SrPt3Al2 (P6/mmm) | r2SCAN | calculated band gap: 0.00 eV
Y₂NbVO₈ (I-4) | r2SCAN | mean lattice thermal conductivity at 300 K: 4.368 W/(m K) | lattice thermal conductivity across the c axis at 300 K: 4.782 W/(m K) | lattice thermal conductivity along the c axis at 300 K: 3.538 W/(m K) | mean lattice thermal conductivity at 300 K with a single isotope of each element: 4.369 W/(m K)
ordered Zn₀.₂₅Hg₀.₇₅S (I-42m) | r²SCAN0+SOC | calculated smallest direct gap: 1.855 eV
ZrVSn (P4/nmm) | optB88-vdW | density of states within about 0.2 eV of the Fermi level: 0.558 states/eV per atom
tetragonal BaTiO₃ | SOGGA | volume: 12.5 Å³/atom [experiment: volume 12.81 Å³/atom (298 K, diffraction)]
SrCaGe₂TeS₃ (Pm) | PBEsol | volume: 24.8 Å³/atom
LaSc₅O₉ (Cm), -1.6% uniaxial strain parallel to [010] | PBEsol | lowest optical phonon at the zone centre (negative if imaginary): 97.96 cm⁻¹ | mean electronic relative permittivity: 5.067 | long-wavelength refractive index (mean over directions): 2.251
Sn₂Si₃C₃ (Pm), +0.5% (100) biaxial strain | r2SCAN | longest distance from Sn to its first shell of neighbours: 3.371 Å | strain normal to the (100) plane: -0.326 %
Ni₂B (I4/mcm) | LDA | volume: 8.3 Å³/atom [experiment: volume 8.82 Å³/atom (diffraction)]
AgInSiS4 (I-4), on the lattice of AgInSiSe4 | DD-r²SCANH | calculated smallest direct gap: 3.566 eV
CaYS₂ (R-3m) | PET-OMat-S (machine-learned potential) | bulk modulus: 71 GPa
Ca₂AgAuO₄ (C2/m) | vdW-DF | calculated band gap: 0.76 eV